Simulation summary

- InAlS2Se (Cmc21), +3% biaxial strain in the (010) plane, other dimensions held: LDA calculated smallest direct gap 1.380 eV
- ZrLa₂MgO₆ (R3̄, no. 148), (0001) in-plane biaxial strain of +1.5%: HSE06 energy at which optical absorption first reaches 10 per micrometre 6.517 eV, reflectivity at 589 nm 11.42 %, n at 589 nm 2.021, imaginary part of the refractive index at 589 nm 0.000, n at 193 nm 2.795, imaginary part of the refractive index at 193 nm 0.088
- TaAl₂NaO₆ (R3̄, no. 148): PBEsol calculated energy band gap 4.42 eV
- geikielite (magnesium metatitanate) (R3̄, no. 148), uniaxial strain ε = -4.5% along [0001]: HSE06 average lateral strain 0.855 %
- gray arsenic, (0001) in-plane biaxial strain of -1.2%: PET-OMat-S+D3(BJ) (machine-learned potential) (remark: without LO-TO splitting) maximum zone-center phonon frequency (no LO-TO splitting) 253 cm⁻¹; vs measured: As (R-3m): highest zone-centre phonon 256 cm⁻¹ (at room temperature, by Raman spectroscopy, on a single crystal)
- PbGeSi (P3̄m1, no. 164), (0001) in-plane biaxial strain of +2.4%: PBEsol (remark: doubtful) strain-induced change in total energy 5.863 meV/atom
- Hg₄PbMg₂Te₇ (R3m, no. 160): M06-HF calculated energy band gap 5.44 eV
- Cu₆TiZr₂Hf₃ (Cmm2, no. 35): PET-MAD-S 1.6 (machine-learned potential) Voigt–Reuss–Hill shear modulus 46.49 GPa, modulus of elasticity (Hill average) 123.0 GPa, ν (Hill average) 0.322, longitudinal acoustic velocity (polycrystalline average) 4.295 km/s, polycrystalline transverse sound velocity 2.199 km/s, θD from elastic constants 288.0 K
- TiN (P-6m2), on the lattice of MoN: OFR2 magnetic moment per atom 0.39 Bohr magnetons per atom
- Heusler InAg₂Gd, [110]–[001] shear strain: +4.5%: PET-OMat-S (machine-learned potential) strain-induced change in total energy 4.608 meV/atom, tangential stress 1.514 GPa
- MnSrF₆ (P312, no. 149): WC magnetic moment per atom 0.38 Bohr magnetons per atom
- Na2SrSiSe4 (I-42m): PET-OMat-S (machine-learned potential) (remark: without LO-TO splitting) maximum zone-center phonon frequency (no LO-TO splitting) 391 cm⁻¹